| compound | space group | experiment | theory | DOS near EF (about ±0.2 eV) [states/eV per atom] | spin polarization near EF [%] | maximum local spin moment [μ_B] |
|---|---|---|---|---|---|---|
| tetragonal KCo2Se2 | I4/mmm | ordered moment = 0.72 μB (single crystal, for Co, SQUID-VSM magnetisation) | HSE06 hybrid DFT | 0.232 | -8.20 | 2.147 |